SevenNet-l3i5 (machine-learned potential) run on monoclinic Au7NaO4 (space group C2/m) finished: shear modulus (Hill average) = 7.38 GPa, Young's modulus (Hill average) = 21.33 GPa, Poisson's ratio (Hill average) = 0.444, longitudinal speed of sound in a polycrystal = 2.551 km/s, transverse speed of sound in a polycrystal = 0.809 km/s, elastic Debye temperature = 104.7 K
PBEsol run on trigonal ScB3N4 (space group P3m1) finished: volume = 8 Å³ per atom
PBE run on monoclinic Hf2SiN4 (space group Cc) finished: energy of formation = -1.2 eV per atom
rev-vdW-DF2 run on cubic WCl6 (space group Im-3m), +0.5% biaxial strain in the (001) plane finished: volume = 35 Å³ per atom [experimental value: unstrained WCl6 (R-3): volume 25.50 Å³/atom (diffraction)]